First-principles data

tetragonal Pt1 Zr2 (#140)
functional: DFT (r2SCAN)
cell volume per atom: 20.3 Å³/atom

cubic Co3 Mn1 N1 (#221)
functional: DFT (r2SCAN)
cell volume per atom: 10.5 Å³/atom

orthorhombic Br6 Mn1 V2 (#34)
functional: r2SCAN+rVV10
cell volume per atom: 25.3 Å³/atom

Co2BeAl2 (I4/mmm)
functional: DFT-PBE
cell volume per atom: 11.3 Å³/atom

CaFeO(AsO4) (C2/c)
functional: hybrid DFT (HSE06)
cell volume per atom: 12.2 Å³/atom

tetragonal As1 Te2 Tl1 (#109)
functional: r2SCAN+rVV10
cell volume per atom: 30.7 Å³/atom

Rb2Te (P-1)
functional: r2SCAN+rVV10
cell volume per atom: 61.4 Å³/atom

rock-salt CsH (#225)
functional: r2SCAN+rVV10
cell volume per atom: 31.1 Å³/atom
experiment: volume 32.40 Å³/atom (diffraction)

rock-salt LaTe (Fm-3m)
functional: r2SCAN+rVV10
cell volume per atom: 33.7 Å³/atom
experiment: volume 33.11 Å³/atom (diffraction)

trigonal As2 Cu1 Li2 Sc1 (#156)
functional: DFT (r2SCAN)
cell volume per atom: 15.4 Å³/atom

cubic F6 Na1 Rb2 Tl1 (#225)
functional: PBE0
cell volume per atom: 17.5 Å³/atom

rhombohedral Co1 O2 Rh1 (#166)
functional: DFT (r2SCAN)
cell volume per atom: 9.9 Å³/atom

Na3AlS3 (C2)
functional: r2SCAN+rVV10
cell volume per atom: 22.3 Å³/atom
experiment: Na3AlS3 (P21/c): volume 22.22 Å³/atom (diffraction)

Cs2NiF6 (Fm-3m)
functional: DFT (r2SCAN)
cell volume per atom: 19.6 Å³/atom

cubic Ba3 Br2 Fe2 O5 (#199)
functional: r2SCAN+U+rVV10
cell volume per atom: 21.2 Å³/atom
experiment: volume 20.86 Å³/atom (diffraction)

monoclinic Co1 Fe1 Na1 O4 (#7)
functional: r2SCAN+U
cell volume per atom: 11.0 Å³/atom